Computed values

Cu<sub>4</sub>AgAu (space group F-43m) / DFT-r2SCAN / calculated band-gap energy (incl. SOC) 0.00 eV
TaNi<sub>3</sub>Se<sub>4</sub> (space group P-43m) / DFT-r2SCAN / saturation magnetic polarisation J<sub>s</sub> 0.21 T / P(E<sub>F</sub>) -98 %
Cu3SnSe2S2 (space group C2) / DFT-r2SCAN / ⟨V<sub>Bader</sub>⟩(Cu) 14.1 Å^3 / ⟨V<sub>Bader</sub>⟩(Sn) 20.1 Å^3 / ⟨V<sub>Bader</sub>⟩(Se) 27.6 Å^3 / ⟨V<sub>Bader</sub>⟩(S) 24.0 Å^3
Ni<sub>3</sub>Ge<sub>2</sub> (space group R-3m) / DFT-r2SCAN / optical reflectivity R at 450 nm 48 % / optical reflectivity R at 550 nm 60 % / optical reflectivity R at 633 nm 67 % / optical reflectivity R at 650 nm 67 %
Zr<sub>2</sub>NiBi (space group P2<sub>1</sub>/m) / DFT-r2SCAN / Zr 4d electron count per atom (filled states) 3.1 / barycentre of the filled part of the Zr 4d band referenced to the Fermi energy -1.94 eV / Ni 3d electron count per atom (filled states) 8.8 / barycentre of the filled part of the Ni 3d band referenced to the Fermi energy -2.32 eV / Bi 6s electron count per atom (filled states) 1.6 / barycentre of the filled part of the Bi 6s band referenced to the Fermi energy -11.80 eV
La<sub>2</sub>Ga<sub>3</sub>Si (space group Fmmm) / DFT-r2SCAN / dip position in the reflection spectrum 510 nm / reflectivity at the dip wavelength 42 %
Sc4FeRu3 (space group I4/mmm) / DFT-r2SCAN / largest on-site spin moment (sphere-integrated) 2.74 μ_B
CsLi2LaI6 (space group R-3) / r²SCAN+rVV10 / Cs 5p electron count per atom (filled states) 6.0 / normalized first moment of the occupied Cs 5p projected density of states about the VBM -7.31 eV / La 5d electron count per atom (filled states) 1.7 / La 4f electron count per atom (filled states) 0.2 / normalized first moment of the occupied La 4f projected density of states about the VBM -0.64 eV / I 5p electron count per atom (filled states) 5.5
Mg<sub>4</sub>PtAu (space group P4/mmm) / DFT-r2SCAN / maximum ρλ over the transport axes 13.3 ×10⁻¹⁶ Ω m²
W<sub>3</sub>Rh<sub>5</sub> (space group Amm2) / DFT-r2SCAN / ⟨V<sub>Bader</sub>⟩(W) 13.7 Å^3 / ⟨V<sub>Bader</sub>⟩(Rh) 14.7 Å^3
CaSbCl<sub>6</sub> (space group C2/m) / r²SCAN+rVV10 / m<sub>h</sub>* (4° from a) 6.0 mₑ / hole effective mass along the b axis 6.4 mₑ / hole effective mass at 4° from the normal to the ab plane 6.5 mₑ
SrAu6Ge3 (space group R3) / DFT-r2SCAN / unscreened free-electron (Drude) plasma energy 3.63 eV / lowest of the three principal unscreened plasma energies 3.51 eV / first (lowest) plasmon energy 11.26 eV / Q<sub>LSP</sub> (−ε′/ε″) at 633 nm 0.04 / solar absorptivity of the opaque material 39 % / visible transmittance T<sub>vis</sub> at a film thickness of 10 nm 22 %
Mg<sub>2</sub>Pd<sub>5</sub>Zn (space group Pbam) / DFT-r2SCAN / volume-normalized absorption cross section of a small nanosphere in water (400–700 nm) 19 μm²/μm³ / volume-normalized absorption cross section of a small nanosphere in water (700–1350 nm) 4.6 μm²/μm³
BaZnAsH (space group P3m1) / DFT-r2SCAN / E<sub>hull</sub> 0.0 meV atom⁻¹ / cohesive energy E<sub>c</sub> 3.05 eV atom⁻¹ / volumetric mass density 5.60 g/cm^3
Ba<sub>5</sub>Ga (space group P4/mmm) / DFT-r2SCAN / elastic stiffness C11 24.6 GPa / elastic stiffness C12 5.8 GPa / elastic stiffness C13 5.4 GPa / elastic stiffness C33 22.9 GPa / elastic stiffness C44 7.4 GPa / elastic stiffness C66 5.5 GPa
lithium cobalt phosphate (LiCoPO<sub>4</sub>) (space group Pnma) / r²SCAN+U / shear modulus G 55.1 GPa / Young's modulus E 140 GPa / Poisson's ratio ν 0.27 / volumetric mass density 3.77 g/cm^3 / B 103 GPa / universal elastic anisotropy index 0.15 [measured: Young's modulus 106 GPa (polycrystal, 98% dense, nanoindentation)]